Simulation summary

monoclinic HfWTi2Si4 (Pm), +3% biaxial strain in the (001) plane, other dimensions held / GGA-PBEsol / average DOS within approximately ±0.2 eV of the Fermi level: 0.621 states/eV per atom / energy difference ΔE with respect to the unstrained lattice: 32.04 meV atom⁻¹ / mean in-plane stress σ_∥ (positive = tensile): 10.86 GPa
tetragonal Na2HgO2 (I4/mmm), +2.4% shear strain between [100] and [001] / GGA-PBE / nearest-neighbor distance averaged over all atoms: 2.150 Å / shortest Hg–neighbor distance in the first coordination shell: 2.011 Å / maximum first-shell Hg–neighbour separation r_max: 2.011 Å
SiO2 (P6222) / r²SCAN / calculated direct gap E_g,dir: 6.305 eV [expt.: SiO2 (P42/mnm): optical gap = 8.75 eV (single crystal, 290 K, optical absorption threshold)]
breithauptite (NiSb) (P63/mmc), +1% uniaxial strain along [0001] / LAK / V/N: 18 A^3/atom [expt.: unstrained NiSb (P63/mmc): volume = 17.28 Å³/atom (diffraction)]
trigonal InGa2Al3N6 (P3m1), -2.4% biaxial strain in the (10-10) plane, other dimensions held / GGA-PBE (remark: without LO-TO splitting) / top zone-centre optical mode: 845 cm-1
RuIrNiSi6 (I4mm) / SevenNet-0 (machine-learned potential) / VRH shear modulus G: 12.18 GPa / Hill Young's modulus E_H: 35.50 GPa / elastic stiffness c11: 141.0 GPa / elastic stiffness c12: 132.2 GPa / elastic stiffness c13: 159.3 GPa / elastic stiffness c33: 218.8 GPa
orthorhombic Ga4PAs3 (Amm2), on the lattice of Al4PAs3 / B3LYP / calculated direct gap E_g,dir: 1.810 eV [expt.: Ga4PAs3 (alloy, F-43m): band gap = 1.72 eV (film, photoluminescence)]
tetragonal HfZrO4 (I41/a) / GGA-PBEsol / ΔE (vs. R-3m phase): -21.45 meV atom⁻¹
KYCdN2 (P-4m2) / PET-MAD-S 1.6 (machine-learned potential) / V/N: 23 A^3/atom
orthorhombic Pb4Zr2Sb2O13 (Imm2), -2.4% uniaxial strain along [100] / r²SCAN / maximum first-shell O–neighbour separation r_max: 2.319 Å / ⟨ε_⊥⟩: 0.692 %
La2Ti2O7 pyrochlore, +1% biaxial strain in the (110) plane / GGA-PBEsol / energy difference ΔE with respect to the unstrained lattice: 2.490 meV atom⁻¹ / mean in-plane stress σ_∥ (positive = tensile): 3.333 GPa
hexagonal LuRuB (P-62m), -1% biaxial strain in the (0001) plane / GGA-PBEsol / mean in-plane stress σ_∥ (positive = tensile): -2.811 GPa
monoclinic Na2PbO2 (C2/c), on the lattice of Ag2PbO2 / HSE03 / calculated direct gap E_g,dir: 2.509 eV
rhombohedral TlBiS2 (R-3m), +1.5% biaxial strain in the (0001) plane / WC / energy difference ΔE with respect to the unstrained lattice: 2.580 meV atom⁻¹ / mean in-plane stress σ_∥ (positive = tensile): 1.082 GPa
rhombohedral ScBN2 (R3m) / PET-OMAD-S (machine-learned potential) / V/N: 10 A^3/atom
monoclinic InGaO3 (C2/m), at 8 GPa / mBJ (remark: doubtful) / hole effective mass (harmonic mean over directions): 3.056 m_e
monoclinic HfSnO4 (P2/c) / GGA-PBE (remark: doubtful: it includes the strain energy of another functional's geometry) / ΔH_f: -2.5 eV atom⁻¹
CaCoSi2O6 pyroxene, +1% uniaxial strain along [010] / PBEsol+U / magnetic moment per atom: 0.3 μB per atom
tetragonal Mg2TiCrO6 (P4/mmm) / GGA-PBE / V/N: 11 A^3/atom
Ga2Al2N3P (Pmm2) / rev-vdW-DF2 / V/N: 13 A^3/atom
orthorhombic Ti2CdPb (Pmmm), -1.5% biaxial strain in the (001) plane / WC / min. optical phonon freq. at Γ (imag. as negative): 73.42 cm-1
orthorhombic In2AlP2Sb (Imm2), +1.5% biaxial strain in the (100) plane / PET-OMAD-S (machine-learned potential) / min. optical phonon freq. at Γ (imag. as negative): 54.13 cm-1
Cr3Si-type Nb3Si / r²SCAN / V/N: 17 A^3/atom [expt.: Nb3Si (Pm-3m): volume = 18.79 Å³/atom (diffraction)]
tetragonal KAuRe2O8 (I-4) / LDA+U / hole effective mass (harmonic mean over directions): 3.930 m_e